Calculated properties

1. Hf$_{3}$Au$_{4}$ [#139]: OFR2 density of states within about 0.4 eV of the Fermi level 0.429 states/eV per atom
2. CoTeBr [#59], 2D sheet, 2-layer stack: r2SCAN work function 5.99 eV
3. Pb$_{3}$Hg$_{3}$SeS$_{5}$ [#8]: GLLB-SC computed band gap 1.70 eV
4. CuAl2-type AgIn$_{2}$, Bi$_\text{Ag}$, substitution level 1/8: r2SCAN substitution energy 0.91 eV
5. ZrMo$_{2}$SiC$_{4}$ [#156]: r²SCAN+rVV10 formation energy 0.04 eV/atom
6. Nb$_{3}$WSi$_{2}$C$_{6}$ [#156], Ta$_\text{Nb}$ (site 1 of 3), substitution level 1/9: r2SCAN density of states within about 0.4 eV of the Fermi level 0.400 states/eV per atom
7. cubic ZnO$_{2}$: DD-r²SCANH computed widest gap near the Fermi level 5.785 eV, computed gap between filled and empty levels 5.785 eV [measured: ZnO2 (Pa-3): band gap 4.6 eV (nanostructure, optical absorption)]
8. TaRh(100) [#51], 20.4 Å slab: PBEsol work function 4.52 eV
9. SbSeO, sheet: HSE06 electron affinity 3.22 eV
10. Pt$_{5}$NiGeSi$_{2}$ [#119]: r2SCAN formation energy -0.60 eV/atom
11. SrAgBiSe$_{3}$ [#11], Hf$_\text{Bi}$, substitution level 1/4: PET-OMat-S (machine-learned potential) substitution energy -2.17 eV
12. V$_{5}$S$_{4}$ [#87], Ru$_\text{V}$ (7-fold site), 20% Ru-doped: PBEsol density of states within about 0.4 eV of the Fermi level 0.639 states/eV per atom